* TaGaC$_{2}$ in #160, (11$\bar{2}$0) surface, film 8.6 angstroms in thickness: GGA-PBE surface energy σ 1.92 J m⁻²
* Mg2ZrO4 in I-42d: GGA-PBEsol (remark: doubtful) bulk modulus 73 GPa
* NiBaS$_{2}$ in #129, aluminum dopant on a nickel site, 25% Al doping: GGA-PBEsol density of states within about 0.4 eV of the Fermi energy 0.470 states/eV per atom, degree of spin polarisation around E$_{F}$ -9.90 %
* SrGaSiH in P3m1, (11-20) surface, 4.2 Å film: GGA-PBE conduction band minimum below the vacuum level 3.18 eV
* InSc$_{2}$N$_{3}$ in #164, (10$\bar{1}$0) surface, film 8.4 angstroms in thickness: GGA-PBE ionization potential 3.73 eV
* AlInCdO$_{4}$ in #160, (11$\bar{2}$0) surface, film 8.4 angstroms in thickness: GGA-PBEsol ionization potential 5.79 eV
* In4Te2SeS in Pm, sheet, 1 layer: PBE+D3(BJ) (remark: doubtful) directionally averaged hole effective mass (harmonic mean) 0.262 m_e
* ordered InSbSe$_{0.5}$Te$_{2.5}$ in #8: GGA-PBE formation enthalpy -0.20 eV/atom
* wurtzite AlN in #186: r²SCAN (remark: doubtful: it includes the strain energy of another functional's geometry) formation enthalpy -1.61 eV/atom; vs lab value: formation enthalpy = -318 kJ/mol, or -1.648 eV/atom (298.15 K)
* GaInNAs in #160, (11$\bar{2}$0) surface, film 7.4 angstroms in thickness: GGA-PBE conduction band minimum below the vacuum level 4.39 eV
* MgZn3O4 in Amm2, La substituting for Mg, 1 in 4: GGA-PBEsol calculated max. energy gap near E$_{F}$ 1.169 eV, calculated energy separation between the highest filled and lowest empty states 0.000 eV; vs lab value: MgZn3O4 (alloy, P63mc): band gap = 3.83 eV (film, optical absorption)
* ordered Lu$_{3}$Al$_{0.5}$Ga$_{0.5}$O$_{6}$ in #148: r²SCAN formation enthalpy -3.57 eV/atom